{"compound": "Cd6PdO8", "space_group": "No. 225", "method": "r2SCAN with spin-orbit coupling", "valley splitting energy at the top of the valence band with the r2SCAN meta-GGA [meV]": 0.000}
{"compound": "LiPbF3", "space_group": "No. 161", "method": "an optimally tuned hybrid with spin-orbit coupling", "calculated band gap [eV]": 6.80}
{"compound": "Rb2AuICl6", "space_group": "No. 65", "method": "r2SCAN, of the electrons alone, at long wavelengths", "optical anisotropy Δn": 0.453, "refractive index n": 1.746}
{"compound": "BaBeCl4", "space_group": "I41/a", "method": "r2SCAN+rVV10", "E_f [eV per atom]": -2.35}
{"compound": "rutile GeO2", "system": "carriers: electrons", "method": "full matrix elements in PBEsol, on HSE06's bands", "full-matrix-element electron mobility [cm² V⁻¹ s⁻¹]": 410}
{"compound": "CaLaO(BO3)", "space_group": "No. 62", "method": "HSE06", "calculated band gap [eV]": 5.49}
{"compound": "TlIn3I4", "space_group": "Pm", "method": "DD-RSH-CAM with spin-orbit coupling", "calculated band gap [eV]": 1.70}
{"compound": "Y2C", "space_group": "No. 166", "method": "PBEsol", "V/N [Å³ per atom]": 22.3, "experiment": "volume = 22.71 Å³/atom (diffraction)"}
{"compound": "K2CaZrO4", "space_group": "No. 12", "system": "window: 50 140", "method": "r2SCAN", "strongest IR peak position (50–140 cm⁻¹) [1/cm]": 105, "integrated intensity of the strongest infrared band in the 50–140 cm⁻¹ region [km/mol per formula unit]": 169, "integrated infrared intensity per unit volume over the 50–140 cm⁻¹ region [km/mol per Å³]": 1.54, "IR intensity ratio I_max(50–140 cm⁻¹)/I_total(full spectrum) [%]": 3, "highest Γ-point phonon frequency without LO–TO splitting [1/cm]": 579}
{"compound": "Sr2PdO3", "space_group": "No. 71", "method": "r2SCAN", "E_f [eV per atom]": -2.29}
{"compound": "Sc2Mo3Si3", "space_group": "I4/m", "method": "r2SCAN+rVV10", "max. eigenvalue of the ω_p tensor [eV]": 2.51}
{"compound": "KGeSiH", "space_group": "No. 156", "method": "G0W0 with spin-orbit coupling", "calculated band gap [eV]": 1.84}
{"compound": "KCuS2", "space_group": "No. 63", "method": "HSE06", "calculated band gap [eV]": 1.49}
{"compound": "Ga3AsO6", "space_group": "No. 147", "method": "r2SCAN", "electronic dielectric constant": 3.80}
{"compound": "BaMnSbF", "space_group": "No. 129", "method": "r2SCAN+rVV10", "E_f [eV per atom]": -2.10}
{"compound": "AuSnP", "space_group": "No. 9", "method": "optB86b-vdW", "V/N [Å³ per atom]": 23.0}
{"compound": "Cu3Al", "space_group": "No. 139", "system": "wavelength: 2480, thickness: 10", "method": "r2SCAN", "chroma C*": 30, "total solar absorptance of a smooth, flat surface [%]": 22, "daylight transmittance at a film thickness of 10 nm [%]": 54, "bandwidth of hyperbolic dispersion [eV]": 0.00, "reflectance contrast between polarisations at 2480 nm [points]": 1}
{"compound": "TlReO4", "space_group": "I41/amd", "method": "r2SCAN", "highest Γ-point phonon frequency without LO–TO splitting [1/cm]": 996, "position of the strongest Raman peak between 700 and 1400 cm⁻¹ [1/cm]": 996, "Raman scattering efficiency of the strongest peak in the 700–1400 cm⁻¹ range [10⁻⁹ per cm and steradian]": 355.7, "total Raman scattering efficiency in the 700–1400 cm⁻¹ range (excluding LO modes) [10⁻⁹ per cm and steradian]": 532.8, "Raman area ratio A_peak/A_total (strongest peak within 700–1400 cm⁻¹ over full spectrum) [%]": 37}
{"compound": "ordered GeTe0.5Se0.5", "space_group": "No. 166", "method": "r2SCAN+rVV10", "E_f [eV per atom]": -0.13}
{"compound": "CoCuSi2", "space_group": "No. 225", "method": "r2SCAN+rVV10", "V/N [Å³ per atom]": 11.2}
{"compound": "Cs2AgGaCl6", "space_group": "No. 225", "method": "r2SCAN+rVV10, averaged at 300 K", "direction-averaged hole mass [m₀]": 0.88}
{"compound": "PbTa2O6", "space_group": "P-31m", "method": "HSE06", "calculated band gap [eV]": 3.85}
{"compound": "K3Ga8Sn", "space_group": "No. 119", "method": "r2SCAN", "net magnetic moment μ [μB per atom]": 0.00}
{"compound": "GaReNCl7", "space_group": "No. 8", "method": "rev-vdW-DF2", "crystallographic density D_x [g/cm3]": 3.32, "formation energy with respect to competing phases [meV/atom]": 72}